| Compound | Symmetry | Case | Theory | Remark | Result | experiment |
|---|---|---|---|---|---|---|
| HgSnSe2 | - | isolated sheet | LDA | - | harmonic average of the effective mass of holes over crystal directions 0.697 m_e | - |
| rodolicoite (ferric phosphate) | - | - | PBE | not the ground state | maximum atom-resolved spin moment 3.973 μB | FePO4 (Pnma): ordered moment = 4.15 μB (for Fe, at 2 K, by neutron diffraction, on a powder) |
| ordered Hf0.5Ti0.5S2 | #164 | - | r2SCAN+D3(BJ)-ATM | - | bulk modulus B0 38 GPa | - |
| TaTiSi2 | #71 | - | r2SCAN | - | computed bandgap 0.00 eV | - |